First-principles data

| compound | symmetry | system | measured | functional | theoretical band gap [eV] |
|---|---|---|---|---|---|
| GaS₀.₆₃₆Te₀.₃₆₄ | P6₃/mmc | random-alloy phase | - | HSE06 | 2.00 |
| BaY1.5La0.5PdO5 | P4/mbm | random alloy | - | HSE06 | 3.96 |
| rhombohedral tellurium(VI) oxide (TeO₃) | R3̄c | - | band gap = 3.25 eV (VF3-type rhombohedral (phase I, beta-TeO3), powder) | r²SCAN | 1.96 |
| Cu2MgSiSe1.5S2.5 | Pmn21 | random alloy | - | HSE06 | 2.68 |
| CaZr₀.₈₇₅V₀.₁₂₅O₃ | Pnma | random-alloy phase | - | HSE06 | 2.73 |
| IrP₀.₇₅As₂.₂₅ | Im3̄ | random-alloy phase | - | HSE06 | 0.79 |
| CuAlSe₀.₂₀₈Te₁.₇₉₂ | I4̄2d | random-alloy phase | - | HSE06 | 2.13 |
| CaV2O6 | C2/m | - | - | r²SCAN | 3.20 |
| ZnSnAs₁.₇₉₂Sb₀.₂₀₈ | I4̄2d | random-alloy phase | - | HSE06 | 0.67 |
| Ga₀.₁₁₇Al₀.₈₈₃N | P6₃mc | random-alloy phase | - | HSE06 | 5.25 |
| monoclinic Y₆CN₂ | C2/m | - | - | r2SCAN+rVV10 | 0.00 |
| AgGaS1.5Se0.5 | I-42d | random alloy | - | HSE06 | 2.02 |